Simulation summary

## Ti3Mo in Amm2
HSE06 hybrid DFT results
calculated band gap: 0.0 eV

## HfSnS4 in C2/m
HSE06+D3(BJ) results
calculated band gap: 1.0 eV

## rock-salt ZrN, -0.8% biaxial strain in the (111) plane
HSE06 hybrid DFT results
calculated band gap: 0.0 eV
lab value: unstrained ZrN (NaCl type, Fm-3m): band gap = 0 eV (a metal, no gap)

## Sc4Pt4BiSb3 in P-43m
HSE06 hybrid DFT results
calculated band gap: 0.8 eV

## GeSi2 in P3m1, +1.2% uniaxial strain along [0001]
GFN1-xTB (tight binding) results
calculated band gap: 0.4 eV

## A15 Mo3Si in Pm-3n
optB86b-vdW results
calculated band gap: 0.0 eV
lab value: band gap = 0 eV (a metal, no gap)

## VCoSb in F-43m, at 2.5 GPa
DFT-LDA results
calculated band gap: 0.0 eV

## PdWP2 in P6_3/mmc, on the lattice of NiWP2
HSE06 hybrid DFT results
calculated band gap: 0.0 eV

## KAgAsCl6 in C2
HSE06 hybrid DFT results
calculated band gap: 0.0 eV

## Tl5P3S3 in Pmm2
r2SCAN meta-GGA results
calculated band gap: 0.0 eV

## MgZn2Se3 in I-4m2, -3% biaxial strain in the (001) plane, other dimensions held
LDA (VWN) results
calculated band gap: 1.6 eV

## MoO2F2 in Pmc21
r2SCAN+rVV10 results
calculated band gap: 3.0 eV

## KLuO2 in P63/mmc
HISS+SOC results
calculated band gap: 6.3 eV

## TiO2 in Pna21, +1% uniaxial strain along [010]
GFN1-xTB (tight binding) results
calculated band gap: 3.2 eV
lab value: unstrained TiO2 (phase not stated): band gap = 3.0 eV (298 K)

## YAlN2 in C2/m
r2SCAN meta-GGA results
calculated band gap: 2.4 eV

## InAl3P3As in Pmm2, on the lattice of GaAl3P3As
HSE06 hybrid DFT results
calculated band gap: 2.0 eV

## HfTaNbAl9 in Fmm2
HSE06 hybrid DFT results
calculated band gap: 0.0 eV

## Sr2HfO4 in Pbam, +3% biaxial strain in the (001) plane, other dimensions held
WC results
calculated band gap: 3.3 eV

## chalcopyrite BeSiN2 in I-42d
r2SCAN50 results
calculated band gap: 7.9 eV

## Cd3HgZn2Se6 in Cm
HSE06 hybrid DFT results
calculated band gap: 1.2 eV

## ZnV2O6 in Amm2, at 4 GPa
DFT-LDA results
calculated band gap: 1.4 eV
lab value: ZnV2O6 (C2/m) at ambient pressure: band gap = 2.09 eV (powder, diffuse reflectance)

## Cs2HfI6 in Fm-3m
DD-r2SCANH results
calculated band gap: 4.1 eV

## beta-GaSe in P6_3/mmc, started as P63/mmc
ωB97X results
calculated band gap: 6.0 eV
lab value: band gap = 2.01 eV (295 K, photoluminescence peak)

## Cs2NaGaCl6 in Fm-3m
DFT (PBEsol) results
calculated band gap: 2.8 eV